First-principles data

We ran r2SCAN meta-GGA on a two-dimensional (2D) nanosheet of NbSSe (-0.5% in-plane biaxial strain) (remark: doubtful) and found that its work function φ is 5.75 eV.

When ordered K1.5Na1.5Cu3As2 (Cm) (-2.25% (001) biaxial strain, out-of-plane dimension fixed) is calculated with PET-OMat-S (machine-learned potential), the total energy per atom referenced to zero strain is 4.340 meV per atom and the average in-plane stress (σxx + σyy)/2 (tensile > 0) is -1.458 GPa.

When VMo2N3 (R32) is calculated with DFT (PBE), the DOS within ~0.2 eV of EF is 0.547 states/eV per atom, the orientationally averaged unscreened plasma frequency is 5.895 eV, the unscreened plasma energy in the basal plane is 5.601 eV, the c-axis Drude plasma frequency is 6.442 eV, the direction-averaged ρλ is 7.122 10⁻¹⁶ Ω m² and the product of resistivity and electron mean free path in the ab plane is 7.811 10⁻¹⁶ Ω m².

We ran HSE06@PBE on GaAl2P3 (P3m1) (on the lattice of GaAl2As3) and found that its computed band gap is 2.24 eV.

We ran DFT (PBE) on TiIrO4 (I-4m2) (ε_[110] = +1%, uniaxial) and found that its unit cell dimension a is 3.869 Å, its c lattice constant is 9.828 Å, its density is 6.865 g/cc, its average nearest-neighbor distance is 1.981 Å, its min. Ir–1NN distance is 1.984 Å and its longest Ir–X distance (X = first-shell neighbor) is 2.049 Å.

We ran CHGNet 0.3.0 (machine-learned potential) on pre-perovskite PbTiO3 (I4/m) (+3% biaxial strain in the (001) plane) and found that its average volume per atom is 16.1 Å3/atom. Experiment gives unstrained PbTiO3 (I4/m) a volume of 14.65 Å³/atom (293 K, diffraction).

We ran DFT (PBE) on Au4PbSnP4 (Amm2) (-1.5% equibiaxial strain in (001)) and found that its total energy per atom referenced to zero strain is 5.109 meV per atom and its average in-plane stress (σxx + σyy)/2 (tensile > 0) is -2.674 GPa.

We ran HSE06@PBE on Cd6S3Se2Te (Cm) (+1% uniaxial strain along [100], other dimensions held) and found that its computed minimum vertical band gap is 1.171 eV.

We ran r2SCAN meta-GGA on ordered SrZr0.5Ti0.5O3 (Fm-3m) (under uniaxial strain of -3% in the [001] direction, other dimensions fixed) and found that its total energy per atom referenced to zero strain is 14.62 meV per atom and its longitudinal stress in uniaxial tension (+) or compression (−) is -12.17 GPa.

We ran DFT (PBE) on ordered Zr0.25Ti0.75Si (Pmm2) (at 10 GPa) and found that its longest Si–X distance (X = first-shell neighbor) is 2.858 Å and its volume strain εV is -8.440 %.

When Al2SiO5 (C2/c) is calculated with rigid-ion Morse (force field), the GH is 115.3 GPa, the Young's modulus (Voigt–Reuss–Hill average) is 302.9 GPa and the ΔE (vs. P-1 phase) is 89.23 meV per atom. When Al2SiO5 (sillimanite, Pnma) is measured, the shear modulus is 91.5 GPa (single crystal, 298 K, isotropic aggregate value) and the Young's modulus is 235.9 GPa.

We ran DFT (PBE) on Ga2AlAs3 (I-4m2) (ε_[110] = +1%, uniaxial) and found that its mean lateral strain ε_lat is -0.302 %.

We ran DFT (PBE) on Ba2TiMnSb4 (I-4m2) ([110]–[001] shear strain: +1.5%) (remark: doubtful) and found that its magnetic moment is 0.38 μB per atom.

When LiMnSb2 (P4/nmm) is calculated with DFT (PBEsol), the magnetic moment is 0.00 μB per atom.

When Zr3VN4 (Pm-3m) (-0.5% equibiaxial strain in (001)) is calculated with DFT (PBEsol), the magnetic moment is 0.00 μB per atom.

When SnSi2O6 (C2) (+0.8% biaxial strain in the (001) plane) is calculated with DFT (PBEsol), the electron band mass is 0.57 m₀.